First-principles data

DFT-HSE06 run on A-type La2O3 finished: formation enthalpy = -3.5 eV per atom; vs measured: formation enthalpy -1793 kJ/mol (298 K, combustion calorimetry)
r2SCAN+rVV10 run on Mg2RhCuSb2 (I-42d) finished: formation enthalpy = -0.5 eV per atom
r2SCAN+rVV10 run on CaAu2Te2 (I41/amd) finished: atomic volume = 29 A^3/atom
DFT-HSE06 run on Ir2 P2 Sr1 (P3221, #154) finished: theoretical smallest direct gap = 0.64 eV, theoretical E_gap with SO coupling = 0.53 eV